{"compound": "SnAu2Dy2", "space_group": "P4_2/mnm", "method": "r2SCAN", "modulus of rigidity [GPa]": 38, "Young's modulus [GPa]": 99}
{"compound": "CuSc2Si", "space_group": "Amm2", "method": "r2SCAN+rVV10", "total magnetic moment per atom [Bohr magnetons per atom]": 0.00}
{"compound": "CaSb2O4", "space_group": "C2/m", "method": "r2SCAN", "K0 [GPa]": 25}
{"compound": "Cr2(TeO3)3", "space_group": "P-3c1", "method": "HSE06", "theoretical bandgap [eV]": 3.52}
{"compound": "Ti2MgN3", "space_group": "P6_3/mcm", "method": "r2SCAN", "max. atomic moment [μ_B]": 0.30, "volume magnetization μ0M [T]": 0.00, "magnitude of the spin polarisation of the Fermi-level density of states [%]": 0.00, "energy gain of the FM state over the most stable alternative spin configuration [meV per magnetic atom]": -19}
{"compound": "Hf18Si19", "space_group": "P-4m2", "method": "r2SCAN", "K0 [GPa]": 157}
{"compound": "AlScSe3", "space_group": "Pnma", "method": "r2SCAN", "modulus of rigidity [GPa]": 18, "Young's modulus [GPa]": 46}
{"compound": "Ni14Y21RbSi14Cl14", "space_group": "P-3", "method": "r2SCAN+rVV10", "volume [Å³/atom]": 23.4}
{"compound": "Al4In4NiZnF30", "space_group": "P-1", "method": "r2SCAN+rVV10", "modulus of rigidity [GPa]": 39, "Young's modulus [GPa]": 90}
{"compound": "ScKO2", "space_group": "P6_3/mmc", "method": "HSE06", "enthalpy of formation [eV atom⁻¹]": -2.86}
{"compound": "TaY4RbO9", "space_group": "P2_1/m", "method": "r2SCAN+rVV10", "modulus of rigidity [GPa]": 68, "Young's modulus [GPa]": 174}
{"compound": "Ru2PrSi2(101) slab", "space_group": "Fddd", "method": "r2SCAN", "workfunction [eV]": 4.03}
{"compound": "scandium tungstate", "space_group": "Ia-3d", "method": "r2SCAN", "crystallographic density Dx [g/cm³]": 4.83, "atomization energy per atom [eV atom⁻¹]": 6.62, "measured": "Sc2W3O12 (Pbcn): density 4.49 g/cm³"}
{"compound": "CuNi40IrTe32", "space_group": "Pm", "method": "r2SCAN", "remark": "the magnetic order is undecided", "max. atomic moment [μ_B]": 0.51, "volume magnetization μ0M [T]": 0.04, "magnitude of the spin polarisation of the Fermi-level density of states [%]": 0.00, "energy gain of the FM state over the most stable alternative spin configuration [meV per magnetic atom]": -2}
{"compound": "CsRbTeCl2F4", "space_group": "P-1", "method": "r2SCAN", "EST (hole) [eV]": 1.21, "self-trapped hole (STH) level above Ev [eV]": 3.06}
{"compound": "Zn3Ga2N4", "space_group": "P63mc", "method": "r2SCAN", "total magnetic moment per atom [Bohr magnetons per atom]": 0.00}
{"compound": "Ir2NiO6", "space_group": "P321", "system": "neutral V(O)", "method": "r2SCAN", "net magnetic moment of the vacancy supercell relative to the pristine supercell [μ_B]": -1.58}
{"compound": "Ta2TlKTe2O12", "space_group": "Imm2", "method": "HSE06", "enthalpy of formation [eV atom⁻¹]": -1.87}
{"compound": "Sn3Ga5In7Zr5(111) slab", "space_group": "Cccm", "method": "r2SCAN", "surface energy σ [J/m^2]": 1.05}
{"compound": "LiGdZn14Ge16As24P8", "space_group": "P1", "method": "r2SCAN", "volume [Å³/atom]": 22.1}
{"compound": "AlBaAsO", "space_group": "Cmcm", "method": "r2SCAN", "total magnetic moment per atom [Bohr magnetons per atom]": 0.00}
{"compound": "Ni4DyAs2", "space_group": "P4_2/mnm", "method": "r2SCAN", "remark": "4f moments left out", "total magnetic moment per atom [Bohr magnetons per atom]": 0.00}
{"compound": "NiTa2O6", "space_group": "Pbcn", "method": "r2SCAN+U", "max. atomic moment [μ_B]": 1.71, "volume magnetization μ0M [T]": 0.00, "energy gain of the FM state over the most stable alternative spin configuration [meV per magnetic atom]": -4, "measured": "NiTa2O6 (P42/mnm): ordered moment 1.6 μB (for Ni, 1.5 K, neutron powder diffraction)"}
{"compound": "K2FeAlO4", "space_group": "C2221", "method": "r2SCAN+U", "enthalpy of formation [eV atom⁻¹]": -2.30}
{"compound": "KBBF", "space_group": "R32", "method": "r2SCAN", "K0 [GPa]": 54, "measured": "bulk modulus 32 GPa (synchrotron powder XRD to 9.7 GPa)"}
{"compound": "MnGa3Nb12O35F", "space_group": "P1", "method": "r2SCAN", "volume [Å³/atom]": 11.9}
{"compound": "Al6Au2Ag(0001) slab", "space_group": "P-3m1", "method": "r2SCAN", "surface energy σ [J/m^2]": 1.19}
{"compound": "TiBaTeO6", "space_group": "P-31c", "method": "r2SCAN", "volume [Å³/atom]": 15.1}
{"compound": "Co2OsGe4Te2", "space_group": "Pc", "method": "r2SCAN", "enthalpy of formation [eV atom⁻¹]": -0.01}
{"compound": "Sr3VO8As", "space_group": "R3", "method": "HSE06", "theoretical bandgap [eV]": 5.61}
{"compound": "Li4Ca2Cu6As4S13", "space_group": "I-42m", "system": "(110) surface", "method": "r2SCAN", "surface energy σ [J/m^2]": 0.41}
{"compound": "CsMgP", "space_group": "P4/nmm", "method": "r2SCAN+rVV10", "total magnetic moment per atom [Bohr magnetons per atom]": 0.00}